Computed values

formula, symmetry, system, theory, remark, result, measured
calcium zinc oxysulfide, "P63mc, #186", uniaxial strain ε = -1.5% along [11-20], r2SCAN+D3(BJ), -, E_strain 1.313 meV atom⁻¹; σ_uniaxial (tensile > 0) -1.659 GPa, -
Pb3STeSe, "C2/m, #12", -, TASK, doubtful, hole effective mass (harmonic mean over directions) 0.178 m₀, -
K2NiF4-type dicalcium silicate, -, "+3% shear, axes [001] and [100]", hybrid DFT (HSE06), -, lowest optical phonon frequency at Γ (imaginary shown as negative) 197.2 cm-1, -
DyAu3Ga2, P6/mmm, -, DFT (r2SCAN), -, calculated electronic band gap 0.00 eV, -
Sr2MgSe3, "P-3m1, #164", -, DFT (r2SCAN), -, mass density 4.446 g/cm^3; average nearest-neighbor distance 2.969 Å; length of lattice vector a 4.249 Å; lattice parameter c 10.43 Å; average Se-site bond length (6 nearest neighbors) 3.011 Å, -
Ti4ZnC2Sb, "P-6m2, #187", -, DFT (r2SCAN), -, mean density of states in a window of roughly ±0.2 eV centred on E_F 0.481 states/eV per atom, -
YLuH4, "P4/mmm, #123", 1/1 superlattice, r2SCAN+D3(BJ)-ATM, -, mean density of states in a window of roughly ±0.4 eV centred on E_F 0.199 states/eV per atom; directionally averaged bare plasma frequency 4.898 eV; ω_p (basal plane) 4.892 eV; Drude plasma energy ħω_p along the c axis 4.910 eV; ρ × λ (directional average) 14.73 10⁻¹⁶ Ω m²; basal-plane resistivity scaling figure of merit (ρ_0λ) 14.60 10⁻¹⁶ Ω m², -
Ag2In3Sn, "Fmm2, #42", -, TPSS, -, mean density of states in a window of roughly ±0.4 eV centred on E_F 0.368 states/eV per atom, -
RuPdP, "F-43m, #216", -, BLYP, -, "elastic constant C44 32.40 GPa; Poisson's ratio (Voigt–Reuss–Hill average) 0.346; speed of sound (longitudinal, polycrystalline) 5.300 km s⁻¹; transverse sound velocity v_t of the polycrystalline aggregate 2.571 km s⁻¹; Debye temperature Θ_D from the average sound velocity 344.2 K", -
zinc-blende ZnSe, "F-43m, #216", uniaxial strain ε = -3% along [111], PET-MAD-S 1.6 (machine-learned potential), -, "κ_l,avg (300 K) 22.89 W/(m·K); in-plane (⊥ c) lattice thermal conductivity at 300 K 22.45 W/(m·K); phonon thermal conductivity along the c-axis at 300 K 23.76 W/(m·K); isotopically pure lattice thermal conductivity κ_pure at 300 K, averaged over x, y and z 24.31 W/(m·K)", "unstrained ZnSe (F-43m): thermal conductivity = 0.19 W/(cm K), or 19 W/(m K) (300 K, lattice part), thermal conductivity = 0.19 W/(cm K) (298 K), thermal conductivity = 19 W/(m K) (300 K)"
In2O3, R3m, -, DFT (PBEsol), -, "lowest optical phonon frequency at Γ (imaginary shown as negative) 90.99 cm-1; κ_l,avg (300 K) 5.686 W/(m·K); in-plane (⊥ c) lattice thermal conductivity at 300 K 5.901 W/(m·K); isotopically pure lattice thermal conductivity κ_pure at 300 K, averaged over x, y and z 5.689 W/(m·K)", "In2O3 (Ia-3): thermal conductivity = 15 W/(m K) (single crystal, 300 K); In2O3 (cubic, Ia-3): thermal conductivity = 13.09 W/(m K) (single crystal, 298 K)"
4H-Ag, P63/mmc, -2% biaxial strain in the (0001) plane, optB88-vdW, -, average volume per atom 17.1 Å3/atom, unstrained Ag (P63/mmc): volume = 18.04 Å³/atom (diffraction)
W2V2SSe7, P3m1, -, DFT-LDA, doubtful: it includes the strain energy of another functional's geometry, E_form -0.67 eV atom⁻¹, -
InGaPSb, Pmm2, +1% biaxial strain in the (100) plane, DFT (PBEsol), without LO-TO splitting, highest Γ-point phonon frequency 296 cm-1, -
NaCuSe, "Cmcm, #63", pressure: 2 GPa, DFT (r2SCAN), -, d_max from Se to its first coordination shell 2.265 Å; volume change -6.649 %, -
1T-NbSe2, P-3m1, +0.75% uniaxial strain along [1-100], DFT-LDA, -, average volume per atom 20.3 Å3/atom, unstrained NbSe2 (P-6m2): volume = 21.56 Å³/atom (diffraction)
SrYAu2Ga2, "P-3m1, #164", -, DFT (r2SCAN), without LO-TO splitting, highest Γ-point phonon frequency 187 cm-1, -
CsSrInCl6, "P312, #149", -, DFT (PBEsol), -, electron band mass 0.80 m₀, -
La2CSe, "P63/mmc, #194", -, r2SCAN+D3(BJ)-ATM+SOC, -, E_form -1.24 eV atom⁻¹, -
Na2CaHfTe4, P2/m, -0.8% biaxial strain in the (001) plane, DFT (r2SCAN), -, average volume per atom 30.3 Å3/atom, -
magnesium metavanadate, "C2/m, #12", +0.8% equibiaxial strain in (001), DFT (PBEsol), doubtful: this method may have relaxed the cell to another structure than the given one, lowest optical phonon frequency at Γ (imaginary shown as negative) 83.72 cm-1; ⟨ε_∞⟩ 4.074, -
K2TiCl2I4, "C2/m, #12", -, DFT (r2SCAN), doubtful, ⟨ε_∞⟩ 4.417; directionally averaged long-wavelength refractive index 2.102, -
Ca2IrZnC, P4/mmm, -, SOGGA, -, lowest optical phonon frequency at Γ (imaginary shown as negative) -30.04 cm-1, -
Ni4Ag, "C2/m, #12", -, DFT (PBEsol), -, net spin moment 0.47 Bohr magnetons per atom, -
Ta4Mo3, P6/mmm, -, DFT (PBEsol), -, mean density of states in a window of roughly ±0.2 eV centred on E_F 0.917 states/eV per atom; Hill-averaged shear modulus G_H 62.69 GPa; E_Hill 172.6 GPa; elastic constant C11 345.9 GPa; elastic constant C12 218.9 GPa; elastic constant C13 146.6 GPa, -
hexagonal molybdenum ditelluride, -, uniaxial strain ε = +1% along [11-20], rev-vdW-DF2, without LO-TO splitting, highest Γ-point phonon frequency 283 cm-1, unstrained MoTe2 (P63/mmc): highest zone-centre phonon = 290 cm⁻¹ (micro-Raman)
Nb5Cu, "P4/mmm, #123", -, hybrid DFT (HSE06), -, bulk modulus 174 GPa, -
ordered CdCuSi0.5Ge0.5, "P-6m2, #187", -, DFT (PBEsol), -, mean density of states in a window of roughly ±0.2 eV centred on E_F 0.386 states/eV per atom; Hill-averaged shear modulus G_H 18.74 GPa; E_Hill 52.46 GPa; elastic constant C11 165.2 GPa; elastic constant C12 92.88 GPa; elastic constant C13 56.86 GPa, -
Sb2OSe2, "C2/m, #12", -, HSE06+D3(BJ), -, average volume per atom 22.1 Å3/atom, -
Ta6CN5, "Amm2, #38", -, hybrid DFT (HSE06), -, average volume per atom 11.4 Å3/atom, -
NiPd2Zn, "Fm-3m, #225", lattice fixed to that of NiAu2Zn, HISS, -, net spin moment 0.26 Bohr magnetons per atom, -
HfTi2AlB, P4/mmm, on the lattice of HfTi2InB, BEEF-vdW, without LO-TO splitting, highest Γ-point phonon frequency 661 cm-1, -